DFT results

crystal	symmetry	system	experiment	functional	remark	result
SnCd2Se3	I4/mmm	-	-	PBE	-	lattice constant a 4.149 Å; lattice constant c 17.44 Å; density 6.421 g/cm³; mean distance to the nearest neighbour 2.862 Å; shortest distance from Se to its first shell of neighbours 2.827 Å; longest distance from Se to its first shell of neighbours 2.961 Å
Ir2NiCuAl4	Cmmm	-1.2% uniaxial strain along [010]	-	PBEsol	-	volume 12.9 Å³ per atom
monoclinic In2Ge2O7	-	-	-	PBEsol	-	shortest distance from O to its first shell of neighbours 1.733 Å; longest distance from O to its first shell of neighbours 1.767 Å
cubic Ag2O	-	sheared by +3.6% between the [001] and [110] axes	-	r2SCAN	-	lowest optical phonon at the zone centre (negative if imaginary) 44.27 cm⁻¹
Mg2CdZnSe4	P4/mmm	-	-	SevenNet-0 (machine-learned potential)	-	volume 21.5 Å³ per atom
MnFeNi6	P4/mmm	-	-	PBE	-	energy of formation -0.11 eV per atom
MnBi2Te4	R-3m	-	ordered moment = 4.04 μB (for Mn, 10 K, neutron powder diffraction)	LDA	not the ground state	largest spin moment on one atom 4.588 μB
NaCrSe2	R-3m	-	-	PBEsol	without LO-TO splitting	top optical phonon 265 cm⁻¹
ScInO3	R32	-	-	PBE	-	calculated smallest direct gap 2.985 eV
HfNb2TiO8	Cmm2	-	-	MACE-MPA-0 (machine-learned potential)	-	shear modulus (Hill average) 73.77 GPa; Young's modulus (Hill average) 196.6 GPa
In3AlGa2N6	P31m	uniaxial [0001] strain of +3%, laterally clamped	-	PBEsol	-	mean distance to the nearest neighbour 1.992 Å; shortest distance from Ga to its first shell of neighbours 1.955 Å; longest distance from Ga to its first shell of neighbours 2.045 Å
CdSe	-	sheet	-	r²SCAN+rVV10	-	ionization potential 5.29 eV
ordered W0.25Mo0.75Te2	Pm	(001)-plane biaxial strain: -1.5%	-	rev-vdW-DF2	-	density of states within about 0.4 eV of the Fermi level 0.338 states/eV per atom
SrBaRhO4	I4mm	on the lattice of SrPbRhO4	-	PBE	doubtful	density of states within about 0.2 eV of the Fermi level 0.548 states/eV per atom; spin polarisation near the Fermi level -21.52 %; largest spin moment on one atom 0.386 μB
LiCaGa	P-6m2	-	-	LDA	-	density of states within about 0.2 eV of the Fermi level 0.837 states/eV per atom
Ti3MoN2	Imm2	(001)-plane biaxial strain: -2%	-	r2SCAN	-	density of states within about 0.2 eV of the Fermi level 0.615 states/eV per atom
D022 TaAl3	I4/mmm	+2% uniaxial strain parallel to [110]	unstrained TaAl3 (I4/mmm): volume = 15.75 Å³/atom (293 K, diffraction)	PET-OMat-S (machine-learned potential)	-	volume 16.2 Å³ per atom
Ti2Sn3O10	Cmmm	-	-	PBEsol	-	mean electron mass 0.73 electron masses
BiVSe4	P-6m2	(0001)-plane biaxial strain: +1%	-	PBE+D3(BJ)	-	density of states within about 0.2 eV of the Fermi level 0.543 states/eV per atom; spin polarisation near the Fermi level 0.42 %; largest spin moment on one atom 1.002 μB; energy relative to the unstrained cell 1.247 meV/atom; mean in-plane stress, positive in tension 0.810 GPa
Zr5Sn3Se	P63/mcm	-0.8% biaxial strain in the (0001) plane	-	PET-OMAD-S (machine-learned potential)	-	energy relative to the unstrained cell 2.111 meV/atom; mean in-plane stress, positive in tension -2.042 GPa
GeSi5C6	P3m1	-	-	HSE06	-	calculated smallest direct gap 4.146 eV
Ga3PAsSb	Cm	-	-	PBE+D3(BJ)	doubtful: it includes the strain energy of another functional's geometry	energy of formation -0.24 eV per atom
Si2CN4	Aea2	(001)-plane biaxial strain: +1.2%	-	PW91	-	calculated smallest direct gap 4.121 eV
CoFe	Cmmm	-	-	PBEsol	-	longest distance from Fe to its first shell of neighbours 2.425 Å
HfGeN2	P4/mmm	-	-	SevenNet-0 (machine-learned potential)	-	bulk modulus 230 GPa
KLiTa2O6	R3	-	-	RPBE	doubtful: it includes the strain energy of another functional's geometry	energy of formation -2.45 eV per atom
cuprite (Cu2O)	-	-	band gap = 2.0 eV (bulk)	HSE06	-	calculated band gap 2.21 eV
SrTiO3	P4mm	on the lattice of BaTiO3	unstrained SrTiO3 (phase not stated): size of the birefringence = 0.0024 (single crystal, fully 18O-substituted, approximate low-temperature maximum, under 1.40 kV/cm along [110], rotating analyzer)	PBEsol	doubtful	birefringence (extraordinary less ordinary index) -0.164
Zn2PCl	P3m1	(0001)-plane biaxial strain: -3.6%, cell clamped out of plane	-	LDA	-	calculated band gap 0.00 eV
Co4Pd	Cmcm	-1.5% uniaxial strain along [100]	-	SevenNet-l3i5 (machine-learned potential)	-	volume 12.1 Å³ per atom
SrVGeO5	C2/c	-	-	r2SCAN	-	largest spin moment on one atom 1.020 μB
AgAu5Sn2	Pm	-	-	PBE	-	density of states within about 0.2 eV of the Fermi level 0.283 states/eV per atom